Formula	Space group	Case	Method	Result	expt.
trigonal Ge3S4Te2	P3m1	-	optB88-vdW	density of states N(E) averaged over approximately EF ± 0.2 eV 0.484 states/eV per atom	-
AuIn2	Fm-3m	-	DFT-PBEsol	V/N 23.4 Å³ per atom	volume 22.91 Å³/atom (diffraction)
monoclinic CoAu2Sn4	C2/m	-	MACE-MPA-0 (machine-learned potential)	V/N 22.2 Å³ per atom	-
cubic perovskite BaFeO3	-	uniaxially strained by +1.2% along [001]	TM	V/N 12.1 Å³ per atom	unstrained BaFeO3 (R3m): volume 13.08 Å³/atom (293 K, diffraction)
orthorhombic Cs3NbO4	Imm2	+0.75% biaxial strain parallel to (001)	DFT-r2SCAN	electron band mass 0.55 mₑ	-
chalcopyrite CdSiAs2	I-42d	-0.75% biaxial strain in the (100) plane	DFT-r2SCAN	electron band mass 0.08 mₑ	-
triclinic C12H24N2S2	P-1	under 3 GPa	HISS	calculated direct band gap 3.298 eV; hole effective mass (harmonic mean over directions) 3.278 mₑ	-
orthorhombic Ni7Ge	Pmm2	-	AM05	net spin moment 0.26 μB per atom	-
orthorhombic PtCo4Ni3	Pmm2	+1% biaxial strain parallel to (010)	DFT-r2SCAN	calculated band gap 0.00 eV	-
Ta15Ru	Pm-3m	at 10 GPa	SCAN+rVV10	density of states N(E) averaged over approximately EF ± 0.4 eV 1.088 states/eV per atom	-
monoclinic MoTiTe4	P2/m	using the HfTiTe4 cell parameters	GAM	net spin moment 0.37 μB per atom	-
Zr6Co4AgAu	I4/mmm	-	DFT-r2SCAN	V/N 17.2 Å³ per atom	-